- orthorhombic BaHo2ZnO5 in Pnma, orthorhombic: revPBE E_f -2.7 eV/atom
- cubic Cd4As2I3 in Pa-3, cubic: DFT-r2SCAN E_f -0.5 eV/atom
- monoclinic RbBiGeS4 in P2_1/c, monoclinic: PBE0 E_f -0.7 eV/atom
- 1T-TiSe2: BEEF-vdW E_f -1.1 eV/atom
- tetragonal TiAu2 in I4/mmm, tetragonal: DFT-PBE E_f -0.5 eV/atom
- geversite (PtSb2): r²SCAN+rVV10, corrected for spin-orbit coupling E_f -0.5 eV/atom [experiment: formation enthalpy -161 kJ/mol (at 298 K, by direct synthesis calorimetry)]
- NaCl-type GdAs: vdW-DF3-opt2 E_f -1.6 eV/atom [experiment: formation enthalpy -74.4 kcal/mol (NaCl structure)]
- L12 PdAu3: optB88-vdW E_f -0.1 eV/atom [experiment: PdAu3 (alloy, Fm-3m): formation enthalpy -32 kJ/mol (298 K, direct reaction calorimetry)]
- orthorhombic Mn3B4 in Immm, orthorhombic: r²SCAN0 E_f -0.1 eV/atom [experiment: formation enthalpy -236.4 kJ/mol, or -0.35 eV/atom (orthorhombic, 298 K)]
- monoclinic KCu3S2 in C2/m, monoclinic: r²SCAN+D4 E_f -0.6 eV/atom
- tetragonal CsAuI3 perovskite: LAK E_f -0.8 eV/atom
- monoclinic Sr2CaWO6 in P2_1/c, monoclinic: HSE06, corrected for spin-orbit coupling E_f -2.8 eV/atom
- C14 GdRu2: r²SCAN+D3 E_f -0.3 eV/atom [experiment: formation enthalpy -65.1 kJ/mol, or -0.2249 eV/atom (powder, direct synthesis calorimetry)]
- A15 V3Ir in Pm-3n, cubic: r²SCAN+rVV10, corrected for spin-orbit coupling E_f -0.6 eV/atom
- half-Heusler MnNiSb in F-43m, cubic: r²SCAN0 E_f -0.4 eV/atom
- monoclinic Nb3Se5Cl7 in P2_1/m, monoclinic: r²SCAN-L E_f -1.2 eV/atom